Simulation summary

ordered PbS0.5Se0.5 (space group R-3m)
functional: PET-OMat-S (machine-learned potential)
volume: 28.5 Å³/atom

As2O5 (arsenic pentoxide) (space group Fdd2)
functional: MACE-MPA-0 (machine-learned potential)
volume: 16.8 Å³/atom
expt.: As2O5 (P212121): volume 12.07 Å³/atom (diffraction)